Calculated properties

| Compound | Symmetry | Case | Functional | Remark | Largest local magnetic moment (spin contribution) [μB] | measured |
|---|---|---|---|---|---|---|
| AgCrSe$_{2}$ (silver chromium diselenide) | R3m, rhombohedral | (0001) in-plane biaxial strain of +1%, no out-of-plane cell relaxation | PBE0 | - | 3.046 | unstrained AgCrSe2 (R3m): ordered moment 2.55 μB (for Cr, powder neutron diffraction) |
| VSnS$_{4}$ | - | 2D slab | HSE03 | doubtful: the run may have ended in a false, metastable or unconverged electronic or spin state | 1.257 | - |
| SrMnOS | R3m, rhombohedral | at p = 4 GPa | PBEsol | - | 4.745 | - |
| Mo2NbReS8 | P-6m2, No. 187 | (0001)-plane biaxial strain: -0.8% | PBE+D3(BJ) | doubtful | 0.336 | - |
| La$_{7}$Fe$_{2}$Pb | P4/mbm, tetragonal | - | PBE | - | 0.000 | - |
| nickel(III) phosphate | P3_121, #152 | - | B3LYP | - | 2.058 | - |
| YMn4Ni5In2 | P4/mbm | - | PBE | - | 3.170 | - |
| Li$_{8}$VO$_{5}$F | P6$_{3}$, hexagonal | - | r2SCAN | - | 1.790 | - |
| CrBSnO$_{5}$ | P3$_{1}$21, trigonal | - | PBE+U | - | 1.140 | - |
| PVO$_{4}$ | Cmmm, orthorhombic | +2.4% equibiaxial strain in (001) | HSE03 | - | 1.386 | PVO4 (Cmcm): ordered moment 0.8 μB (for V, at 2 K, by neutron diffraction, on a powder) |
| NaMn$_{2}$InTe$_{4}$ | I$\bar{4}$2m, tetragonal | +4.5% uniaxial deformation along [110] | r2SCAN | - | 4.340 | - |
| FeCo | Pm$\bar{3}$m, cubic | in the TiCo lattice | LDA | - | 2.759 | unstrained FeCo (Pm-3m): ordered moment 2.9 μB (for Fe, ordered alloy, neutron diffraction and magnetometer) |